DFT results

Calculations on KCrAs2O7 (C2) with DFT (PBE) (remark: doubtful: it includes the strain energy of another functional's geometry) yield a ΔHf of -1.4 eV/atom. With DFT (PBEsol), we obtain for Hg4S2SeTe (P1) (P1 order with 58% unlike pairs) a ΔHf of -0.2 eV/atom. With DFT (PBEsol), we obtain for MgLaLuO4 (I4mm) a ΔHf of -3.2 eV/atom. Calculations on TiMoSi4 (Amm2) with DFT (PBE) yield a ΔHf of -0.3 eV/atom. With revPBE, we obtain for AlC2N (Pmm2) (remark: doubtful: it includes the strain energy of another functional's geometry) a ΔHf of 0.5 eV/atom. With SevenNet-0 (machine-learned potential), we obtain for InAlPSb (R3m) a ΔHf of -0.2 eV/atom. With PET-OMat-S (machine-learned potential), we obtain for CdMgSSe (P3m1) a ΔHf of -1.0 eV/atom. With DFT (PBE), we obtain for In2GaAlSb4 (P3m1) a ΔHf of -0.1 eV/atom. Calculations on Hf4TiWSi2O16 (P-4m2) with DFT-LDA yield a ΔHf of -3.3 eV/atom. With PBE+D3(BJ), we obtain for Sb2S3 (Pnma) a ΔHf of -0.4 eV/atom. When it is measured, the formation enthalpy is -151.7 kJ/mol (298 K, EMF of concentration cells). With SevenNet-0+D3(BJ) (machine-learned potential), we obtain for ZrSiO4 (Imm2) a ΔHf of -2.9 eV/atom. In the lab, ZrSiO4 (zircon, I41/amd) shows a formation enthalpy of -2035.5 kJ/mol (298 K, drop solution calorimetry). With DFT (PBEsol), we obtain for Al5NAs4 (R3m) a ΔHf of -0.4 eV/atom.